crystal & symmetry & case & method & remark & result & experiment \\
\hline
hexagonal dicalcium stannide (Ca$_{2}$Sn) & P6$_{3}$/mmc & - & GGA-PBE & - & average DOS within approximately ±0.4 eV of the Fermi level 0.171 states/eV per atom & - \\
cubic boron arsenide (110) & - & 16.9 Å film & LAK & doubtful: it includes the strain energy of another functional's geometry & surface formation energy 1.61 J/m^2 & - \\
triclinic HfZrTi$_{6}$O$_{16}$ & P1 & - & GGA-PBE & - & E$_{form}$ -3.15 eV per atom & - \\
orthorhombic titanium orthosilicate (TiSiO$_{4}$) & Cmmm & Ga$_{Ti}$, 1 in 4 & MACE-MPA-0 (machine-learned potential) & - & ΔE$_{sub}$ 4.77 eV & - \\
tetragonal magnesium hydride & - & - & GGA-PBE & - & atomic volume 10.0 Å3/atom & volume = 10.27 Å³/atom (diffraction) \\
tetragonal TiNbRu$_{2}$ (110) & P4/mmm & 8.6 Å film & GGA-PBE & - & work function φ 4.06 eV & - \\
monoclinic Si$_{4}$C$_{3}$Ge & Cm & - & revPBE & - & average DOS within approximately ±0.2 eV of the Fermi level 0.140 states/eV per atom & - \\
rhombohedral GeSi$_{3}$ (11$\bar{2}$0) & R3m & 5.8 Å film, hydrogen-capped & RPBE & - & CBM depth below vacuum 3.21 eV & - \\
rhombohedral Bi & R-3m & neutral H interstitial, 32-atom cell & GGA-PBE & - & largest atomic shift in the host crystal 0.239 angstrom & - \\
cubic zinc telluride (ZnTe) & F$\bar{4}$3m & (110) surface, 19.3 Å film & HSE06@PBE & - & valence band maximum below the vacuum level 5.60 eV & ionisation energy = 5.75 eV ((110) face) \\
BaCdPF & P4/nmm & - & r2SCAN meta-GGA & - & computed smallest direct gap 1.454 eV & - \\
Cu2ZnSnS4 & I-42m & neutral Sn vacancy, 32-atom cell, from the pure elements & DFT-LDA & - & defect formation enthalpy ΔH$_{f}$ 3.35 eV & - \\